Simulation summary

CrO4Ta in I41md, No. 109 was studied in r2SCAN meta-GGA, where its formation enthalpy equals -2.83 eV per atom.
Within PET-OMat-S (machine-learned potential), CdPbSe5Sn2Zn in Cm, No. 8 is found to have a formation enthalpy of -0.46 eV per atom.
γ-KNO3 was studied in DFT (PBE), where its formation enthalpy equals -1.02 eV per atom. Measurements on KNO3 (niter, Pnma) find a formation enthalpy of -117.76 kcal/mol (298 K).
Within revPBE, Pb2TiSnO6 in Fm-3m is found to have a formation enthalpy of -1.77 eV per atom.
Within DFT (PBE), NaCaLaI6 in P312 is found to have a formation enthalpy of -1.60 eV per atom.
Within revPBE+D3(BJ), ordered LiAgCl1.5Br0.5 in R3m, No. 160 (remark: doubtful: it includes the strain energy of another functional's geometry) is found to have a formation enthalpy of -1.24 eV per atom.
Within PET-OMAD-S (machine-learned potential), Sc4AlN5 in C2/m is found to have a formation enthalpy of -1.90 eV per atom.
Within DFT (PBE), PtY2Zn in P4/mmm, No. 123 is found to have a formation enthalpy of -0.80 eV per atom.
Within DFT (PBE), Ti2SiGe in C2/m (remark: doubtful: it includes the strain energy of another functional's geometry) is found to have a formation enthalpy of -0.49 eV per atom.
Within PET-OMat-S+D3(BJ) (machine-learned potential), ordered InP0.5Sb0.5 in P3m1, No. 156 is found to have a formation enthalpy of -0.05 eV per atom.
PdPtSi2 in Pmn21, No. 31 was studied in PET-MAD-S 1.6 (machine-learned potential), where its formation enthalpy equals -0.62 eV per atom.
Within DFT (PBEsol), Cu2PdSn in P21/m, No. 11 is found to have a formation enthalpy of -0.22 eV per atom.
YSc2N3 in Cmcm was studied in r2SCAN+D3(BJ)-ATM, where its formation enthalpy equals -2.11 eV per atom.
ordered InP0.25Sb0.5As0.25 in Pm, No. 6 was studied in DFT (PBE), where its formation enthalpy equals -0.16 eV per atom.
Within DFT (PBE), ordered In0.25Ga0.75Sb in P-43m, No. 215 is found to have a formation enthalpy of -0.14 eV per atom.
Within DFT-LDA, Mo4Ta in Fmmm, No. 69 is found to have a formation enthalpy of -0.06 eV per atom.
I4S3Sb4Se in Pm, No. 6 was studied in PBE+D3(BJ), where its formation enthalpy equals -0.52 eV per atom.
Within rev-vdW-DF2, ordered Ti2CTe1.5Se0.5 in Amm2, No. 38 is found to have a formation enthalpy of -0.54 eV per atom.
Within DFT (PBEsol), AuCo3Th2 in P-6m2, No. 187 is found to have a formation enthalpy of -0.20 eV per atom.
Nb2Si6Ta in C222, No. 21 was studied in revTPSS (remark: doubtful: it includes the strain energy of another functional's geometry), where its formation enthalpy equals -0.68 eV per atom.
LiPtSc2 in Fm-3m, No. 225 was studied in r2SCAN+rVV10 (remark: doubtful: it includes the strain energy of another functional's geometry), where its formation enthalpy equals -0.79 eV per atom.
Within rev-vdW-DF2, BiS4Sb3Se2 in Pm, No. 6 is found to have a formation enthalpy of -0.36 eV per atom.
ordered PtGe0.5Si0.5 in P21/m, No. 11 was studied in DFT (PBE) (remark: doubtful: it includes the strain energy of another functional's geometry), where its formation enthalpy equals -0.54 eV per atom.
Within SevenNet-0 (machine-learned potential), GeNiPt3Si3 in Pm, No. 6 is found to have a formation enthalpy of -0.60 eV per atom.
Bi2GeTe4 in R-3m, No. 166 was studied in PET-OMAD-S (machine-learned potential) (remark: doubtful: it includes the strain energy of another functional's geometry), where its formation enthalpy equals -0.19 eV per atom. Measurements on it find a formation enthalpy of -149.8 kJ/mol (powder, 298 K, EMF of concentration cells).
Within SevenNet-0 (machine-learned potential), a sheet of TaNbO2S2 in Cm (1 layer) (remark: doubtful: it includes the strain energy of another functional's geometry) is found to have a formation enthalpy of -1.61 eV per atom.
BiGa2O6Y in R3, No. 146 was studied in DFT (PBEsol) (remark: doubtful: it includes the strain energy of another functional's geometry), where its formation enthalpy equals -2.28 eV per atom.
Within DFT (PBEsol), PbGe5 in P21 is found to have a formation enthalpy of 0.18 eV per atom.
Zn3AlGaO6 in Pm was studied in DFT (PBE), where its formation enthalpy equals -1.83 eV per atom.
Within PET-MAD-S 1.6 (machine-learned potential), Ag4Te3 in R-3m, No. 166 is found to have a formation enthalpy of -0.02 eV per atom.
ordered LiFeP0.5As0.5 in P4mm, No. 99 was studied in DFT (PBE) (remark: doubtful: it includes the strain energy of another functional's geometry), where its formation enthalpy equals -0.56 eV per atom.
Within DFT (PBEsol), L12 CuNi3 is found to have a formation enthalpy of 0.04 eV per atom.